Within HSE12, Ga4AlN4As in I-4m2 (at 10 GPa) is found to have an atomic volume of 12.2 Å^3/atom. AuMgSrSiGe in C2221, orthorhombic was studied in LDA (VWN), where its calculated band gap equals 0.00 eV. Within r2SCAN, Rh2MoW in Pmmm, orthorhombic is found to have a formation energy per atom of -0.17 eV/atom. Within PBEsol, Au2YGe2 in I4/mmm, tetragonal is found to have an atomic volume of 19.4 Å^3/atom. In the lab, SnMnF6 (R-3) shows a volume of 14.93 Å³/atom (diffraction). Within r2SCAN, SnMnF6 in Fm-3m, cubic (remark: not the ground state) is found to have an atomic volume of 16.8 Å^3/atom. AgYS2 in Pmm2, orthorhombic (lattice fixed to that of YAgSe2) was studied in HSE06, where its calculated smallest direct gap equals 1.761 eV. Within PET-OMat-S (machine-learned potential), Ta2NbPd in P4/mmm is found to have a bulk modulus of 190 GPa. ScAs3Te6 in R3m, rhombohedral was studied in rVV10, where its effective mass of electrons equals 0.11 m_e. Within LDA, SrCa3Au2Sb2 in P-4m2 is found to have a max. Γ phonon freq. (computed cell) of 222.5 cm-1 and an enthalpy of mixing ΔH_mix from the Fm-3m end members Sr2AuSb and Ca2AuSb of 9.575 meV per atom. Within PBEsol+DMFT, Mo4ZrTa in F-43m, cubic is found to have a calculated band gap of 0.00 eV. Within evGW0@r2SCAN, SrAs2Se2S2 in P1, triclinic is found to have a calculated band gap of 2.38 eV. Within r2SCAN, W2ZnSe4 in Fd-3m is found to have a density of states N(E) averaged over approximately E_F ± 0.4 eV of 0.782 states/eV per atom. Al2CaAs2 in R-3m, rhombohedral was studied in r2SCAN0, where its calculated band gap equals 1.55 eV. CdP2 in Pna21 (+2.4% biaxial strain in the (001) plane, other dimensions held) was studied in PBEsol, where its strain energy equals 11.58 meV per atom and its mean in-plane stress σ_∥ (positive = tensile) equals 3.206 GPa. Zn3AsBr2Cl in Pm, monoclinic was studied in PBEsol, where its speed of sound (longitudinal, polycrystalline) equals 3.091 km/s, its S-wave velocity of the polycrystalline material equals 1.715 km/s and its θ_D^el equals 190.2 K. Within SOGGA, AgGeP in R3m, rhombohedral (lattice fixed to that of AgSiP) is found to have a lowest optical phonon frequency at Γ (imaginary shown as negative) of 48.32 cm-1.